DFT (PBE) gives WO3 (P4/nmm) (-2% biaxial strain in the (001) plane) (remark: doubtful) a CBM effective mass of 0.26 m_e. In the lab, unstrained WO3 (P21/c) shows an electron mass of 0.9 m_e (298 K, approximate value).
PET-OMAD-S (machine-learned potential) gives BaSrTi2O6 (P4mm) (+2% biaxial strain in the (110) plane) an average volume per atom of 12.6 Å³ per atom.
DFT (PBE) gives SnSi3C2Ge2 (Cm) an average volume per atom of 16.4 Å³ per atom.
r2SCAN meta-GGA predicts that ZrO2 (P42/nmc) (at 5 GPa) has a CBM effective mass of 0.81 m_e.
vdW-DF-cx gives a nanosheet of ordered PbS0.5Se0.5 (+2% equibiaxial in-plane strain) (remark: doubtful) a hole effective mass (harmonic mean over directions) of 0.225 m_e.
DFT-LDA gives ScGe2SbSe5 (#156) a hole effective mass (harmonic mean over directions) of 0.980 m_e.
DFT (PBE) predicts that CSi11 (Cm) has a D_calc of 2.402 g/cc, a mean nearest-neighbour (NN) spacing of 2.212 Å, a unit-cell edge length a of 12.38 Å, a unit-cell edge length b of 3.735 Å, a lattice parameter c of 10.59 Å and a lattice parameter β (conventional cell) of 115.1 °.
PET-OMat-S (machine-learned potential) gives ordered In0.5Ga0.5Bi (#123) ((001) biaxial strain, ε = +3%) (remark: doubtful: it relaxed to a cell whose proportions differ from the given one's by over 8%) an average volume per atom of 29.1 Å³ per atom.
WC predicts that ordered Cd0.25Hg0.75Te (#115) (strained +3% in shear between [100] and [001]) has a calculated E_gap of 0.00 eV.
DFT (PBEsol) gives AuTlSe2 (#119) an average volume per atom of 24.4 Å³ per atom.
r2SCAN meta-GGA predicts that zinc-blende AlSb (ε_[001] = -1.5%, uniaxial) has a calculated min. direct gap of 2.093 eV. When unstrained AlSb (F-43m) is measured, the smallest direct gap is 2.39 eV (extrapolated to 0 K).
r2SCAN meta-GGA predicts that CeYIr6B4 (#191) (remark: doubtful: it includes the strain energy of another functional's geometry) has an E_form of -0.74 eV per atom.
AM05 predicts that Sn2GeSeTe2 (P-3m1) has a calculated E_gap of 0.00 eV.
DFT-LDA predicts that NiPS3 (C2/m) (remark: doubtful: the gap is so narrow that the bands may be inverted) has a hole effective mass (harmonic mean over directions) of 0.671 m_e.
DFT (PBE) gives L12-ordered Fe3Pt (pressurized to 3 GPa) an average volume per atom of 12.8 Å³ per atom. In experiments on Fe3Pt (Pm-3m) at ambient pressure, the volume is 12.97 Å³/atom (diffraction).
r2SCAN meta-GGA gives LaTaO4 (#115) a calculated min. direct gap of 3.109 eV.
DFT (PBEsol) gives Cu3Co (Pmm2) an average volume per atom of 11.1 Å³ per atom.
r2SCAN meta-GGA predicts that NbCd (#51) ((001) biaxial strain, ε = +1%) has a maximum first-shell bond length around cadmium of 3.144 Å and an ε_zz (z normal to the (001) plane) of -0.781 %.
DFT (PBE) predicts that ordered Ge0.5Si0.5O2 (#4) has a unit-cell edge length a of 5.036 Å, a unit-cell edge length b of 8.559 Å, a lattice parameter c of 5.151 Å and a D_calc of 2.823 g/cc.
r2SCAN meta-GGA predicts that AlBN2 (#160) ((0001) biaxial strain, ε = -2%) has a unit-cell edge length a of 2.795 Å, a lattice parameter c of 14.05 Å, a D_calc of 3.449 g/cc, a mean nearest-neighbour (NN) spacing of 1.631 Å, a shortest Al–neighbor distance in the first coordination shell of 1.781 Å and a maximum first-shell bond length around aluminum of 1.872 Å.
r2SCAN+D3(BJ)-ATM gives a nanosheet of GaSe (uniaxially strained in-plane by -1.5%, normal to a shortest lattice vector) a strain energy of 1.706 meV per atom and a uniaxial membrane stress (negative in compression) of -1.202 N/m.
DFT (PBE) gives Co3Pd2Ni3 (#6) ((001) biaxial strain, ε = +2%) a unit-cell edge length a of 4.576 Å, a unit-cell edge length b of 2.654 Å, a lattice parameter c of 8.225 Å, a D_calc of 9.405 g/cc, a mean nearest-neighbour (NN) spacing of 2.498 Å and a shortest Ni–neighbor distance in the first coordination shell of 2.449 Å.
SevenNet-0 (machine-learned potential) predicts that NiCuSn2 (#58) has a K_0 of 89 GPa.
rev-vdW-DF2 gives MgSnSSe (#187) a calculated E_gap of 0.50 eV.